Compound; Space group; Case; Method; Remark; Result; observed
Pb; Fd-3m; at 1.5 GPa; LDA; -; "DOS within ~0.2 eV of E_F 0.229 states/eV per atom; mean magnitude of the group velocity on the Fermi surface 9.328 10⁵ m/s"; -
tetragonal CrZr4C2N3; I4/mmm, tetragonal; on the lattice of Zr4TiC2N3; LDA (VWN); -; calculated E_gap 0.00 eV; -
PbO; -; sheet; PBE0; -; calculated lowest direct bandgap 4.096 eV; -
sinoite (disilicon dinitride oxide); -; -; PBE; -; Debye temperature derived from elastic moduli 838.7 K; -
Zr3Ga2; P4/mbm; +1.5% biaxial strain in the (001) plane, other dimensions held; PBEsol; -; "average nearest-neighbour interatomic distance 2.721 Å; min. Zr–1NN distance 2.780 Å; longest Zr–X distance (X = first-shell neighbor) 3.278 Å"; -
trigonal Al2MgCSi; P3m1, trigonal; at 3 GPa; PBEsol; -; DOS within ~0.2 eV of E_F 0.169 states/eV per atom; -
monoclinic ordered ZnSe0.25S0.25Te0.5; P2/m, monoclinic; -; PBEsol; doubtful; density of states at the Fermi energy 0.230 states/eV per atom; -
tungsten(IV) telluride (WTe2); -; 2D form, +1% biaxial strain in its plane; HSE06@PBE; -; IP 4.80 eV; -
rhombohedral cadmium hafnate (CdHfO3); R3c, rhombohedral; -; r²SCAN; -; "elastic tensor component C33 229.8 GPa; elastic tensor component C44 84.49 GPa; Poisson's ratio ν_H in the Hill approximation 0.313; speed of sound (longitudinal, polycrystalline) 5.776 km/s; v_t (polycrystal) 3.015 km/s; Debye temperature derived from elastic moduli 429.8 K"; -
orthorhombic VCoSe4; Cmmm, orthorhombic; -; TPSS; -; DOS within ~0.2 eV of E_F 0.712 states/eV per atom; -
trigonal Cd3SeTe2; P3m1, trigonal; at 6 GPa; PET-MAD-S 1.6 (machine-learned potential); -; atomic volume 29.5 Å^3/atom; -
monoclinic H4SnN2F2; C2/m, monoclinic; -; LDA; -; atomic volume 8.7 Å^3/atom; volume = 9.46 Å³/atom (293 K, diffraction)